Simulation summary

With HSEsol, we obtain for monoclinic Sb₅O₇I (space group P2₁/c, monoclinic) a calculated smallest valence-to-conduction band separation at the same k-point of 3.55 eV. Experimentally, it has an optical gap of 3.3 eV (2MC, single crystal, 298 K, optical absorption edge).

Calculations on CrBr3 (space group R-3) with PBEsol, harmonic, on the crystal relaxed again in that yield a highest zone-centre mode frequency (LO/TO splitting included) of 307 cm-1.

Calculations on tetragonal LaAu₂Ge₂ (lanthanum gold germanide) (space group I4/mmm, tetragonal) with vdW-DF2 yield a lattice constant a of 4.788 Å and a lattice parameter c of 10.582 Å. When it is measured, a = 4.422, c = 10.45 Å (ThCr2Si2-type tetragonal, 300 K, powder XRD).

Calculations on AlSb (space group F-43m) with MS2 yield a volume per atom of 29.6 A^3/atom. In experiments on it, the volume is 28.86 Å³/atom (diffraction).